trigonal CoNbTe₂ [P3m1] by HSE06+D3(BJ) => computed direct gap E_g,dir 1.258 eV
hexagonal La2O3 [P-3m1], (10-11) surface, 5.9 Å film by hybrid DFT (HSE06) => computed direct gap E_g,dir 2.852 eV [experiment: La2O3 (C-form, Ia-3): optical gap = 5.6 eV (film, onset of strong absorption, UV absorption edge)]
hexagonal Te₂Se [P6₃mc], free-standing 2D crystal, 1 monolayer by HISS+SOC => computed direct gap E_g,dir 1.308 eV, m_h* (harmonic average over directions) 0.701 m0
tetragonal ordered In₀.₈Ga₀.₂P [I4̄] by r2SCAN+D3(BJ)-ATM => computed direct gap E_g,dir 1.236 eV [experiment: In0.8Ga0.2P (alloy, F-43m): band gap = 1.54 eV (single crystal, 300 K, direct, absorption)]
monoclinic GaInS₂Se [Cm], (010) face, thickness t = 3.8 Å by r2SCAN+SOC => computed direct gap E_g,dir 2.842 eV
rhombohedral Ni₂TiHfSi₂ [R3m] by DFT (r2SCAN) => computed direct gap E_g,dir 1.204 eV
wurtzite AlP [P63mc], (11-20) surface, 7.7 Å film by HSE06@PBE => computed direct gap E_g,dir 2.729 eV [experiment: bulk AlP (zincblende, F-43m): smallest direct gap = 3.62 eV (298 K)]
monoclinic CuAuCs₂Se₂ [C2/m], (010) face, thickness t = 5.4 Å by hybrid DFT (HSE06) => computed direct gap E_g,dir 2.165 eV
orthorhombic Zn₃Mg₂SSe₄ [Imm2] by GAM => computed direct gap E_g,dir 1.994 eV
rhombohedral ZnCd₄S₄Te [R3m], (112̄0) face, thickness t = 4.1 Å by HISS+SOC => computed direct gap E_g,dir 3.435 eV
trigonal RaSb₂O₆ [P3̄1m], (101̄1) face, thickness t = 11.0 Å by hybrid DFT (HSE06) => computed direct gap E_g,dir 4.184 eV
monoclinic Ag₂ThNa₂Se₄ [C2/m] by hybrid DFT (HSE06) => computed direct gap E_g,dir 2.012 eV
monoclinic B₂S₂O₉ [C2], free-standing 2D crystal, 1 monolayer by HSE06+D3 => computed direct gap E_g,dir 9.540 eV
tetragonal CdLiCsTe₂ [I4̄m2] by hybrid DFT (HSE06) => computed direct gap E_g,dir 2.384 eV
orthorhombic Cu₂SiS₃ [Cmc2₁], (100) face, thickness t = 5.4 Å by mBEEF => computed direct gap E_g,dir 2.255 eV [experiment: bulk Cu2SiS3 (Cc): band gap = 2.56 eV (powder)]
trigonal BiMgBaH [P3m1], (112̄0) face, thickness t = 9.6 Å by hybrid DFT (HSE06) => computed direct gap E_g,dir 2.037 eV
CdZn4S2Te3 [Cm], (010) surface, 8.3 Å film by optPBE-vdW => computed direct gap E_g,dir 1.799 eV
tetragonal GaZn₂AgS₄ [I4̄2m], (100) face, thickness t = 8.2 Å by DFT (PBEsol) => computed direct gap E_g,dir 1.714 eV
KHg2AlS4 [I222], (010) surface, 11.2 Å film by HSEsol+SOC => computed direct gap E_g,dir 2.980 eV
orthorhombic BaSiO₃, (001) face, thickness t = 6.2 Å by hybrid DFT (HSE06) => computed direct gap E_g,dir 5.308 eV
BaInAlTe4 [P4/nbm] by DFT (PBEsol) => computed direct gap E_g,dir 1.008 eV
Pb3Se2Te [P-3m1], (10-10) surface, 11.4 Å film by optB88-vdW => computed direct gap E_g,dir 0.874 eV
CsScCdBr6 [P312], (11-20) surface, 7.0 Å film by HISS => computed direct gap E_g,dir 5.197 eV
tetragonal Al₂BAs₃ [I4̄m2], (100) face, thickness t = 7.5 Å by N12-SX => computed direct gap E_g,dir 1.557 eV
LaSbO4 [I41/a] by hybrid DFT (HSE06) => computed direct gap E_g,dir 4.595 eV
CaAg2S2 [P-3m1], (11-20) surface, 10.3 Å film by MS2 => computed direct gap E_g,dir 1.155 eV
monoclinic Tl₂HSBr [P2₁/m] by hybrid DFT (HSE06) => computed direct gap E_g,dir 2.597 eV
monoclinic SnSSe [P2/m] by TASK => computed direct gap E_g,dir 1.768 eV
Pb3S2Br2, (001) film, about 8 Å thick (on the ordered crystal's own axes) by hybrid DFT (HSE06) => computed direct gap E_g,dir 2.384 eV
monoclinic Na₅H₄F [C2/m], (100) face, thickness t = 9.7 Å by HISS => computed direct gap E_g,dir 3.790 eV
ZrGeSSe3 [Cmc21] by HSE06+D3 => computed direct gap E_g,dir 1.457 eV
ScSe₂, slab cut parallel to the (001) plane, about 10 Å thick, with tellurium in place of the outermost selenium by DFT (LDA) => computed direct gap E_g,dir 0.417 eV